crystal, space group, system, functional, remark, result, experimental value
SrZn5Bi4, P-3m1, -, SevenNet-l3i5 (machine-learned potential), without LO-TO splitting, highest zone-center phonon frequency 133 cm-1, -
Pd₅Ni₇, Cmmm, -, DFT-PBEsol, -, computed band gap 0.00 eV, -
γ′-TiCo₃, -, "ε_[111] = +2.4%, uniaxial", DFT-PBEsol, -, volume 11.4 Å³/atom, unstrained TiCo3 (Pm-3m): volume = 11.38 Å³/atom (diffraction)
Sb₃Ga₃N₅As, P3m1, -, PBEsol+D3(BJ), doubtful: it includes the strain energy of another functional's geometry, formation energy 0.27 eV/atom, -
CdS, P3m1, -, DFT-HSE06, -, computed smallest direct gap 2.152 eV; hole mass (harmonic mean over directions) 0.403 m_e, "CdS (P63mc): hole mass = 0.8 m_e (density-of-states); CdS (wurtzite, P63mc): band gap = 2.5 eV"
Cs2ThI6, Fm-3m, -, DFT-HSE06, doubtful: it includes the strain energy of another functional's geometry, formation energy -1.67 eV/atom, -
K2AgAuSe2, P-6m2, -, DFT-PBEsol, -, elastic constant C44 12.91 GPa; Poisson's ratio (Hill average) 0.296; longitudinal speed of sound in a polycrystal 3.181 km/s; transverse speed of sound in a polycrystal 1.713 km/s; elastic Debye temperature 190.5 K, -
Rh₃ReAs₄, Pm, biaxially strained by -1% in the (001) plane, HSEsol, -, volume 14.8 Å³/atom, -
Ru₂Si₃, P3̄m1, -, DFT-r2SCAN, -, density of states within about 0.2 eV of the Fermi level 0.499 states/eV per atom, -
W₄GaGeC₂, P6̄m2, -, MACE-MPA-0 (machine-learned potential), -, lowest optical phonon at the zone centre (negative if imaginary) 48.70 cm⁻¹, -
GaAlAs₂, P4̄m2, -, GW (G0W0@PBE), -, computed band gap 1.77 eV, -
rock-salt ZnO, Fm3̄m, "ε_[111] = -1%, uniaxial", PBEsol+D3(BJ), -, "energy relative to the unstrained cell 0.693 meV/atom; uniaxial stress, positive in tension -2.208 GPa", -
Ta2IrAl5, C2/m, +3.6% uniaxial strain along [010], r2SCAN+SOC, -, density of states within about 0.2 eV of the Fermi level 0.498 states/eV per atom, -
NaGaPH, P6₃mc, -, DFT-HSE06, -, computed smallest direct gap 3.229 eV; median energy of the optical transitions 5.603 eV, -
MoGa₂, P6₂22, -, DFT-PBEsol, -, computed band gap 0.00 eV, -
Mg₂CdZnO₄, Pm, -, MACE-MPA-0+D3(BJ) (machine-learned potential), -, lowest optical phonon at the zone centre (negative if imaginary) 70.63 cm⁻¹, -
SnGeSe₂, Pm, "ε_[010] = +0.75%, uniaxial", r2SCAN+rVV10, -, "hole mass (harmonic mean over directions) 0.328 m_e; energy relative to the unstrained cell 0.208 meV/atom; uniaxial stress, positive in tension 0.375 GPa", -
SnPtS2Te2, Imm2, +2% uniaxial strain along [010], DFT-PBEsol, -, volume 25.9 Å³/atom, -
MoMnFeZn, F4̄3m, -, vdW-DF2, -, orbital moment of the most magnetic element 0.019 μB, -
InPbGaF₆, P312, -, PET-MAD-S 1.6 (machine-learned potential), -, lowest optical phonon at the zone centre (negative if imaginary) -76.46 cm⁻¹, -
SrPbIn₂Al₂Te₈, P422, -, OFR2, doubtful, mean electron effective mass 0.18 m_e, -
HfCrNb2C4, C2/m, spins alternating (110) planes, DFT-PBEsol, -, volume 10.7 Å³/atom, -
TiSn₂PtS₈, Cm, -, r2SCAN+rVV10, -, shortest distance from Pt to its first shell of neighbours 2.397 Å; longest distance from Pt to its first shell of neighbours 2.399 Å, -
BaMgC₂N₄, R3̄m, -, evGW0@r2SCAN, -, computed smallest direct gap 4.441 eV, -